Calculated properties

- cubic HfO2 in Fm-3m: LDA formation energy from the elements -4.0 eV atom⁻¹; vs observed: HfO2 (P21/c): formation enthalpy -1145 kJ/mol, or -3.955 eV/atom (298 K, Barin thermochemical tables)
- AlPt3 in Pm-3m: PBEsol formation energy from the elements -0.7 eV atom⁻¹; vs observed: AlPt3 (P4/mbm): formation enthalpy -280 kJ/mol, or -0.7255 eV/atom (quoted from the de Boer 1988 and Pretorius 1991 compilations)